Simulation summary

MgSnTe4Ti in R3m, rhombohedral, nanosheet, 2 layers
functional: LDA
net magnetic moment μ: 0.1 μB per atom

indium monosulfide in P63/mmc, hexagonal, nanosheet, 1 layer
functional: vdW-DF-C09
VBM depth below vacuum: 6.4 eV

demicheleite-(Cl) (bismuth sulfochloride) in Pnma, orthorhombic
functional: PET-MAD-S 1.6+D3(BJ) (machine-learned potential)
enthalpy of formation: -0.9 eV atom⁻¹
measured: formation enthalpy = -208 kJ/mol, or -0.717 eV per atom (give or take 0.023, at 298 K, from decomposition pressures)

molybdenum monoarsenide(110) slab in I41md, tetragonal, 4.7 Å film
functional: PBE
work function φ: 4.8 eV

GaAl2As3 in Imm2, (100) surface, 6.1 Å film
functional: PBE
surface energy σ: 0.7 J m-2

TaN, (11-20) film, about 9 Å thick
functional: PBE
D(E) averaged from about 0.2 eV below to about 0.2 eV above EF: 0.529 states/eV per atom

CoNi2Si6 in P-3m1
functional: PBE
D(E) averaged from about 0.4 eV below to about 0.4 eV above EF: 0.203 states/eV per atom

In2AlAs3 in Cc, (010) surface, 12.8 Å film
functional: PBE
VBM depth below vacuum: 5.0 eV

silicon diselenide in P3121, trigonal
functional: PBEsol
calculated energy gap: 1.4 eV
measured: SiSe2 (phase not stated): band gap = 2.4 eV

CoNiB in Ima2
functional: SevenNet-l3i5 (machine-learned potential)
average volume per atom: 9 Å^3/atom

Heusler Ni2MnSn in Fm-3m
functional: PBEsol
cell parameter a: 5.963 Å
mass per unit volume: 9.119 g/cm3
mean nearest-neighbor separation: 2.582 Å
shortest nearest-neighbor distance: 2.582 Å
measured: a = 6.05 Å (L2_1 Heusler)

C7Ta4Zr3 in C2/m, monoclinic, phosphorus at the carbon position (P_{C}) (next to 6 Ta), 7.14% P
functional: PBEsol
D(E) averaged from about 0.4 eV below to about 0.4 eV above EF: 0.294 states/eV per atom